Experiment gives SiC (β, cubic, F-43m) a formation enthalpy of -0.338 eV/atom (298 K). According to HSE06 hybrid DFT, carborundum (Imm2) has a ΔEf of 0.44 eV atom⁻¹. At the r2SCAN meta-GGA level, NaIrS2 (P-3m1) shows a ΔEf of -0.88 eV atom⁻¹. According to PET-OMAD-S (machine-learned potential), BaCaLa2Ir (P4/mmm) has a ΔEf of -0.24 eV atom⁻¹. At the r2SCAN+D3(BJ) level, Hf2Sn2Se3S5 (Cm) shows a mean nearest-neighbour (NN) distance of sulfur for a coordination number of 3 of 2.562 Å and a mean nearest-neighbour (NN) distance of selenium for a coordination number of 3 of 2.677 Å. At the DFT-LDA level, InGaS2Se (Cmc21) (uniaxial [010] strain of -2.25%) (remark: without LO-TO splitting) shows a maximum zone-center phonon frequency (no LO-TO splitting) of 384 cm-1. According to PET-OMat-S (machine-learned potential), Zn3CdS2Se2 (Cm) has a B0 of 58 GPa. Measurements on unstrained Pt3In (Pm-3m) find a volume of 15.86 Å³/atom (diffraction). At the optB88-vdW level, L12 Pt3In (Pm-3m) (+1.5% uniaxial strain along [111]) shows an atomic volume of 16.9 Å3/atom. According to PET-OMat-S (machine-learned potential), ordered Ge0.5Si0.5O2 (Cmmm) (under 6 GPa) has an atomic volume of 8.7 Å3/atom. When AgAlS2 (P3m1) is measured, the volume is 18.14 Å³/atom (diffraction). At the PET-OMAD-S (machine-learned potential) level, silver aluminum disulfide (P3m1) shows an atomic volume of 17.9 Å3/atom. According to r2SCAN meta-GGA, MgLaScCd (F-43m) (uniaxial [100] strain of +2%) (remark: without LO-TO splitting) has a maximum zone-center phonon frequency (no LO-TO splitting) of 215 cm-1. At the r2SCAN meta-GGA level, ordered GaAs0.2Sb0.8 (R3m) shows a ΔEf of -0.26 eV atom⁻¹. According to r2SCAN+rVV10, Ba2LiAuAs2 (P-6m2) has an atomic volume of 26.9 Å3/atom.